Computed values

AgGa2NaO4 (space group I-4) by r2SCANh -> calculated smallest direct gap 2.58 eV, D_calc 5.26 g/cm^3, formation energy with respect to competing phases 42 meV per atom
O4ScY (space group C2/m) by HSE06 -> calculated smallest direct gap 5.44 eV, calculated fundamental gap including spin–orbit effects 5.28 eV, D_calc 4.69 g/cm^3, formation energy with respect to competing phases 93 meV per atom
OSbTbZn (space group P4/nmm) by HSE06 (remark: 4f levels left out) -> calculated smallest direct gap 1.15 eV, calculated fundamental gap including spin–orbit effects 0.63 eV
Ca4BiBr5 (space group C2/m) by HSE06 -> calculated smallest direct gap 1.99 eV, D_calc 3.66 g/cm^3, formation energy with respect to competing phases 27 meV per atom
Cl8MgNa6 (space group Fm-3m) by HSE06 -> calculated smallest direct gap 6.66 eV
Ag5Cl12In2 (space group P-1) by HSE06 -> calculated smallest direct gap 0.61 eV, calculated fundamental gap including spin–orbit effects 0.56 eV
CdMgP4Sn2 (space group I-4) by HSEsol -> calculated smallest direct gap 1.72 eV, calculated fundamental gap including spin–orbit effects 1.70 eV, D_calc 4.20 g/cm^3, formation energy with respect to competing phases 6 meV per atom
ordered Mg0.8Hg0.2Se (space group R3m) by HSE06 -> calculated smallest direct gap 1.69 eV
chromium(II) orthophosphate (Cr3(PO4)2) (space group P21/c) by r2SCAN+U -> calculated smallest direct gap 2.16 eV
dilithium cuprate (Li2CuO2) (space group Immm) by r²SCAN -> calculated smallest direct gap 1.81 eV
scandium metaphosphate (ScP3O9) (space group Cc) by HSE06 -> calculated smallest direct gap 7.41 eV
AsCdPSn (space group I212121) by HSE06 -> calculated smallest direct gap 0.69 eV
N3ScY2 (space group P-3m1) by B3LYP -> calculated smallest direct gap 2.11 eV, calculated fundamental gap including spin–orbit effects 1.48 eV, D_calc 5.32 g/cm^3, formation energy with respect to competing phases 53 meV per atom
O3-lithium cobalt dioxide by HSE06 -> calculated smallest direct gap 4.33 eV
stannite-type CZSiS by HSE06 -> calculated smallest direct gap 2.55 eV; vs lab value: Cu2ZnSiS4 (wurtz-stannite, Pmn21): smallest direct gap = 3.39 eV (single crystal, E perpendicular to c, extrapolated to 0 K, piezoreflectance)
BaCu2GeS4 (space group P3121) by HSE06 -> calculated smallest direct gap 2.45 eV; vs lab value: band gap = 2.47 eV (powder)
ordered Sr0.25Ca0.75O (space group Pm-3m) by r²SCAN -> calculated smallest direct gap 3.90 eV
scheelite-type SrMoO4 (space group I41/a) by HSE06 -> calculated smallest direct gap 5.22 eV
Ca3La2O12Sb2Sr (space group P1) by r2SCANh -> calculated smallest direct gap 5.88 eV, D_calc 5.55 g/cm^3, formation energy with respect to competing phases -16 meV per atom
AlCdSbTe (space group Pmn21) by HSEsol -> calculated smallest direct gap 1.84 eV, calculated fundamental gap including spin–orbit effects 1.61 eV, D_calc 5.20 g/cm^3, formation energy with respect to competing phases 7 meV per atom
KBaBP2O8 (space group Cc) by HSE06 -> calculated smallest direct gap 7.24 eV, calculated fundamental gap including spin–orbit effects 7.19 eV
Ga4Sb2SiTe (space group I-42m) by HSE06 -> calculated smallest direct gap 1.22 eV
O6Pt3Zn (space group Cmmm) by HSE06 -> calculated smallest direct gap 1.29 eV
BaCaZr2O6 (space group Imm2) by HSE06 -> calculated smallest direct gap 5.31 eV
hexagonal GaO3Y (space group P63cm) by HSE06 -> calculated smallest direct gap 4.73 eV, calculated fundamental gap including spin–orbit effects 4.71 eV
B2 burnt lime by PBE0 -> calculated smallest direct gap 5.57 eV, D_calc 3.79 g/cm^3, formation energy with respect to competing phases 499 meV per atom; vs lab value: CaO (lime, cubic, Fm-3m): density = 3.4 g/cm³; CaO (phase not stated): smallest direct gap = 6.93 eV (85 K, from exciton states)
ordered Cd0.75Zn0.25Se (space group I-42m) by HSE06 -> calculated smallest direct gap 1.69 eV
Ag2HgSnTe4 (space group I-4) by HSE06 -> calculated smallest direct gap 0.50 eV
Gd2ZrO5 (space group P21/c) by HSE06 -> calculated smallest direct gap 5.48 eV
O6Sn2Ti (space group P42/mnm) by r2SCANh -> calculated smallest direct gap 3.22 eV, calculated fundamental gap including spin–orbit effects 3.22 eV, D_calc 6.16 g/cm^3, formation energy with respect to competing phases 33 meV per atom
CaO6PbTi2 (space group Amm2) by HSE06 -> calculated smallest direct gap 3.88 eV, D_calc 5.66 g/cm^3, formation energy with respect to competing phases 8 meV per atom
PbSe4Sn3 (space group Pm) by HSE06 -> calculated smallest direct gap 1.33 eV